Calculations on CaRhGa6 in P4/mmm with r2SCAN (remark: metallic, and in good metals electrons carry most of the heat) yield a B/G of 2.61, a longitudinal elastic wave velocity (v_l) of 4.40 km s⁻¹, a v_t of 2.21 km s⁻¹, an average elastic wave velocity v_m of 2.48 km s⁻¹, a θ_Debye of 279 K and a κ_L,min of 0.70 W m⁻¹ K⁻¹.

With r2SCAN, we obtain for Sr(OH)2 in Pnma a B/G of 1.83, a longitudinal elastic wave velocity (v_l) of 4.65 km s⁻¹, a v_t of 2.61 km s⁻¹, an average elastic wave velocity v_m of 2.91 km s⁻¹, a θ_Debye of 382 K and a κ_L,min of 1.1 W m⁻¹ K⁻¹.

Calculations on SmCo4B4 in P4_2/n, no. 86 with r2SCAN (remark: metallic, and in good metals electrons carry most of the heat) yield a B/G of 1.73, a longitudinal elastic wave velocity (v_l) of 6.86 km s⁻¹, a v_t of 3.92 km s⁻¹, an average elastic wave velocity v_m of 4.36 km s⁻¹, a θ_Debye of 598 K and a κ_L,min of 1.7 W m⁻¹ K⁻¹.

With r2SCAN, we obtain for ScTiCo2Sb2 in Pmn2_1, no. 31 (remark: metallic, and in good metals electrons carry most of the heat) a B/G of 2.06, a longitudinal elastic wave velocity (v_l) of 5.47 km s⁻¹, a v_t of 2.97 km s⁻¹, an average elastic wave velocity v_m of 3.31 km s⁻¹, a θ_Debye of 378 K and a κ_L,min of 0.94 W m⁻¹ K⁻¹.

Calculations on Ba2Sr2CaTi5O15 in Pm, no. 6 with r2SCAN yield a B/G of 1.98, a longitudinal elastic wave velocity (v_l) of 6.46 km s⁻¹, a v_t of 3.55 km s⁻¹, an average elastic wave velocity v_m of 3.95 km s⁻¹, a θ_Debye of 510 K and a κ_L,min of 1.4 W m⁻¹ K⁻¹.

With r2SCAN, we obtain for gamma-salt of tartar a B/G of 2.25, a longitudinal elastic wave velocity (v_l) of 4.42 km s⁻¹, a v_t of 2.33 km s⁻¹, an average elastic wave velocity v_m of 2.61 km s⁻¹, a θ_Debye of 312 K and a κ_L,min of 0.81 W m⁻¹ K⁻¹.

Calculations on Sr2Ni2Ge2N in C2/m, no. 12 with r2SCAN (remark: metallic, and in good metals electrons carry most of the heat) yield a B/G of 2.29, a longitudinal elastic wave velocity (v_l) of 4.20 km s⁻¹, a v_t of 2.21 km s⁻¹, an average elastic wave velocity v_m of 2.47 km s⁻¹, a θ_Debye of 274 K and a κ_L,min of 0.67 W m⁻¹ K⁻¹.

Calculations on Ag2SO4 in I-42m with r2SCAN yield a B/G of 4.41, a longitudinal elastic wave velocity (v_l) of 3.58 km s⁻¹, a v_t of 1.49 km s⁻¹, an average elastic wave velocity v_m of 1.69 km s⁻¹, a θ_Debye of 204 K and a κ_L,min of 0.60 W m⁻¹ K⁻¹.

With r2SCAN, we obtain for Hf4PS5 in C2/m, no. 12 (remark: metallic, and in good metals electrons carry most of the heat) a B/G of 1.59, a longitudinal elastic wave velocity (v_l) of 4.55 km s⁻¹, a v_t of 2.66 km s⁻¹, an average elastic wave velocity v_m of 2.95 km s⁻¹, a θ_Debye of 321 K and a κ_L,min of 0.73 W m⁻¹ K⁻¹.

With r2SCAN+rVV10, we obtain for Ag2ZnSiTe4 in I-42m, no. 121 a B/G of 3.15, a longitudinal elastic wave velocity (v_l) of 3.51 km s⁻¹, a v_t of 1.66 km s⁻¹, an average elastic wave velocity v_m of 1.87 km s⁻¹, a θ_Debye of 180 K and a κ_L,min of 0.40 W m⁻¹ K⁻¹.

With r2SCAN+rVV10, we obtain for BaAg2SnSe4 in Ama2, no. 40 a B/G of 2.41, a longitudinal elastic wave velocity (v_l) of 3.28 km s⁻¹, a v_t of 1.70 km s⁻¹, an average elastic wave velocity v_m of 1.90 km s⁻¹, a θ_Debye of 185 K and a κ_L,min of 0.40 W m⁻¹ K⁻¹. Experimentally, BaAg2SnSe4 (I222) has a longitudinal speed of sound of 2736 m/s, a transverse speed of sound of 1444 m/s and a Debye temperature of 160 K (polycrystal, calorimetric, Cp/T against T^2).

With r2SCAN, we obtain for CsNi(CN)2Br in I4/mmm, no. 139 a B/G of 2.28, a longitudinal elastic wave velocity (v_l) of 3.84 km s⁻¹, a v_t of 2.02 km s⁻¹, an average elastic wave velocity v_m of 2.26 km s⁻¹, a θ_Debye of 244 K and a κ_L,min of 0.58 W m⁻¹ K⁻¹.

With r2SCAN, we obtain for YNi3Sn2 in P-62m, no. 189 (remark: metallic, and in good metals electrons carry most of the heat) a B/G of 2.91, a longitudinal elastic wave velocity (v_l) of 4.59 km s⁻¹, a v_t of 2.23 km s⁻¹, an average elastic wave velocity v_m of 2.50 km s⁻¹, a θ_Debye of 289 K and a κ_L,min of 0.75 W m⁻¹ K⁻¹.

With r2SCAN, we obtain for diholmium trisulfide (Ho2S3) in P2_1/m, no. 11 a B/G of 2.10, a longitudinal elastic wave velocity (v_l) of 4.49 km s⁻¹, a v_t of 2.42 km s⁻¹, an average elastic wave velocity v_m of 2.70 km s⁻¹, a θ_Debye of 281 K and a κ_L,min of 0.63 W m⁻¹ K⁻¹.

With r2SCAN, we obtain for Ca3Pd3Zn in Cmcm, no. 63 (remark: metallic, and in good metals electrons carry most of the heat) a B/G of 2.42, a longitudinal elastic wave velocity (v_l) of 4.21 km s⁻¹, a v_t of 2.18 km s⁻¹, an average elastic wave velocity v_m of 2.44 km s⁻¹, a θ_Debye of 259 K and a κ_L,min of 0.61 W m⁻¹ K⁻¹.

Calculations on Zr3Ti3Au2 in Pmm2, no. 25 with r2SCAN (remark: metallic, and in good metals electrons carry most of the heat) yield a B/G of 2.03, a longitudinal elastic wave velocity (v_l) of 4.89 km s⁻¹, a v_t of 2.67 km s⁻¹, an average elastic wave velocity v_m of 2.98 km s⁻¹, a θ_Debye of 333 K and a κ_L,min of 0.80 W m⁻¹ K⁻¹.

Calculations on ScGa2AlO6 in C2/c, no. 15 with r2SCAN yield a B/G of 2.19, a longitudinal elastic wave velocity (v_l) of 7.88 km s⁻¹, a v_t of 4.19 km s⁻¹, an average elastic wave velocity v_m of 4.69 km s⁻¹, a θ_Debye of 632 K and a κ_L,min of 1.9 W m⁻¹ K⁻¹.

Calculations on BaLaMn2Se5 in P4/mmm with r2SCAN+rVV10 (remark: metallic, and in good metals electrons carry most of the heat) yield a B/G of 3.14, a longitudinal elastic wave velocity (v_l) of 3.70 km s⁻¹, a v_t of 1.75 km s⁻¹, an average elastic wave velocity v_m of 1.97 km s⁻¹, a θ_Debye of 197 K and a κ_L,min of 0.45 W m⁻¹ K⁻¹.

With r2SCAN, we obtain for ScAlB4 in Cmmm, no. 65 (remark: metallic, and in good metals electrons carry most of the heat) a B/G of 1.23, a longitudinal elastic wave velocity (v_l) of 10.8 km s⁻¹, a v_t of 6.75 km s⁻¹, an average elastic wave velocity v_m of 7.44 km s⁻¹, a θ_Debye of 1052 K and a κ_L,min of 3.1 W m⁻¹ K⁻¹.

Calculations on CsRbBeF4 in P2_1/m, no. 11 with r2SCAN yield a B/G of 2.53, a longitudinal elastic wave velocity (v_l) of 2.99 km s⁻¹, a v_t of 1.52 km s⁻¹, an average elastic wave velocity v_m of 1.71 km s⁻¹, a θ_Debye of 191 K and a κ_L,min of 0.47 W m⁻¹ K⁻¹.

Calculations on TbCr2Si2 in I4/mmm with r2SCAN (remark: metallic, and in good metals electrons carry most of the heat) yield a B/G of 1.43, a longitudinal elastic wave velocity (v_l) of 5.62 km s⁻¹, a v_t of 3.38 km s⁻¹, an average elastic wave velocity v_m of 3.74 km s⁻¹, a θ_Debye of 433 K and a κ_L,min of 1.0 W m⁻¹ K⁻¹.

Calculations on NiFeGaO4 in P4_122, no. 91 with r2SCAN+U yield a B/G of 2.42, a longitudinal elastic wave velocity (v_l) of 7.47 km s⁻¹, a v_t of 3.86 km s⁻¹, an average elastic wave velocity v_m of 4.32 km s⁻¹, a θ_Debye of 591 K and a κ_L,min of 1.8 W m⁻¹ K⁻¹.

Calculations on Sr3Nb2MoO9 in P-3m1, no. 164 with r2SCAN+U (remark: metallic, and in good metals electrons carry most of the heat) yield a B/G of 2.05, a longitudinal elastic wave velocity (v_l) of 7.12 km s⁻¹, a v_t of 3.87 km s⁻¹, an average elastic wave velocity v_m of 4.32 km s⁻¹, a θ_Debye of 544 K and a κ_L,min of 1.5 W m⁻¹ K⁻¹.

Calculations on LaIrPtGa2 in P4/nmm with r2SCAN (remark: metallic, and in good metals electrons carry most of the heat) yield a B/G of 3.41, a longitudinal elastic wave velocity (v_l) of 4.05 km s⁻¹, a v_t of 1.86 km s⁻¹, an average elastic wave velocity v_m of 2.09 km s⁻¹, a θ_Debye of 233 K and a κ_L,min of 0.60 W m⁻¹ K⁻¹.

Calculations on C6H10O in P2_12_12_1, no. 19 with r2SCAN+rVV10 yield a B/G of 1.82, a longitudinal elastic wave velocity (v_l) of 3.97 km s⁻¹, a v_t of 2.24 km s⁻¹, an average elastic wave velocity v_m of 2.49 km s⁻¹, a θ_Debye of 374 K and a κ_L,min of 1.2 W m⁻¹ K⁻¹.

Calculations on MgRh2RuO6 in R3 with r2SCAN yield a B/G of 2.58, a longitudinal elastic wave velocity (v_l) of 6.94 km s⁻¹, a v_t of 3.51 km s⁻¹, an average elastic wave velocity v_m of 3.93 km s⁻¹, a θ_Debye of 535 K and a κ_L,min of 1.6 W m⁻¹ K⁻¹.

Calculations on C14H13N3OS in P-1, no. 2 with r2SCAN+rVV10 yield a B/G of 2.81, a longitudinal elastic wave velocity (v_l) of 3.56 km s⁻¹, a v_t of 1.75 km s⁻¹, an average elastic wave velocity v_m of 1.96 km s⁻¹, a θ_Debye of 274 K and a κ_L,min of 0.86 W m⁻¹ K⁻¹.

With r2SCAN, we obtain for V5Ga3 in I4/mcm, no. 140 (remark: metallic, and in good metals electrons carry most of the heat) a B/G of 1.44, a longitudinal elastic wave velocity (v_l) of 6.11 km s⁻¹, a v_t of 3.67 km s⁻¹, an average elastic wave velocity v_m of 4.06 km s⁻¹, a θ_Debye of 500 K and a κ_L,min of 1.3 W m⁻¹ K⁻¹.

With r2SCAN, we obtain for Zr3Zn2In in P4/mmm, no. 123 (remark: metallic, and in good metals electrons carry most of the heat) a B/G of 2.72, a longitudinal elastic wave velocity (v_l) of 4.63 km s⁻¹, a v_t of 2.30 km s⁻¹, an average elastic wave velocity v_m of 2.58 km s⁻¹, a θ_Debye of 285 K and a κ_L,min of 0.71 W m⁻¹ K⁻¹.

With r2SCAN, we obtain for RbGaCr2O8 in C2/m, no. 12 a B/G of 1.54, a longitudinal elastic wave velocity (v_l) of 4.14 km s⁻¹, a v_t of 2.44 km s⁻¹, an average elastic wave velocity v_m of 2.70 km s⁻¹, a θ_Debye of 322 K and a κ_L,min of 0.80 W m⁻¹ K⁻¹.

With r2SCAN+rVV10, we obtain for C7H16ClNO4 in P2_1, no. 4 a B/G of 2.40, a longitudinal elastic wave velocity (v_l) of 4.52 km s⁻¹, a v_t of 2.34 km s⁻¹, an average elastic wave velocity v_m of 2.62 km s⁻¹, a θ_Debye of 389 K and a κ_L,min of 1.3 W m⁻¹ K⁻¹.

Calculations on SrBi2O(BO3)2 in P6_3/m, no. 176 with r2SCAN+rVV10 yield a B/G of 2.06, a longitudinal elastic wave velocity (v_l) of 4.42 km s⁻¹, a v_t of 2.40 km s⁻¹, an average elastic wave velocity v_m of 2.68 km s⁻¹, a θ_Debye of 341 K and a κ_L,min of 0.94 W m⁻¹ K⁻¹.